DFT results

ZrMgN2 (I41/amd, No. 141), (001) in-plane biaxial strain of -3% by DFT-r2SCAN -> V/N 11.1 Å^3/atom
AlIr2TiY (I-4m2, No. 119) by MACE-MPA-0 (machine-learned potential) -> V/N 18.6 Å^3/atom
SmCu2Ge2 (I4/mmm) by MACE-MPA-0 (machine-learned potential) (remark: not the ground state) -> V/N 17.5 Å^3/atom
Sr2Ba3N2S2 (Cm, No. 8) by DFT-PBEsol -> V/N 27.3 Å^3/atom
AgRuLu2C (P4/mmm, No. 123) by DFT-r2SCAN -> V/N 18.0 Å^3/atom
CsCl3 (R-3m, No. 166) by r²SCAN+D3(BJ)-ATM -> V/N 31.5 Å^3/atom
Pt3Ti2ZrSi3 (P3m1, No. 156), (0001) in-plane biaxial strain of -2% by SCAN+rVV10 -> V/N 16.8 Å^3/atom
MgHfO3 (magnesium hafnate) (R-3, No. 148) by MS0 -> V/N 11.3 Å^3/atom
V2TiBaO8 (P-3m1, No. 164) by DFT-HSE06 -> V/N 15.6 Å^3/atom
AgCuNb (P63/mmc, No. 194) by DFT-PBEsol -> V/N 15.0 Å^3/atom
CuKO (I4/mmm, No. 139), (001) in-plane biaxial strain of +3% by SevenNet-l3i5 (machine-learned potential) -> V/N 21.1 Å^3/atom; vs experiment: unstrained CuKO (I4/mmm): volume = 19.82 Å³/atom (diffraction)
IrAgRb2Cl6 (I4/m, No. 87) by DFT-PBEsol -> V/N 24.6 Å^3/atom
Al3RhMg2 (R-3m, No. 166) by DFT-HSE06 -> V/N 16.7 Å^3/atom
Ba2InO3Br (P4/nmm) by MACE-MPA-0+D3(BJ) (machine-learned potential) -> V/N 20.5 Å^3/atom
AlFe6Ge (P4/mmm, No. 123) by PET-OMat-S (machine-learned potential) -> V/N 12.1 Å^3/atom
rhombohedral LAO by PBEsol+D3(BJ) -> V/N 10.6 Å^3/atom; vs experiment: volume = 10.85 Å³/atom (diffraction)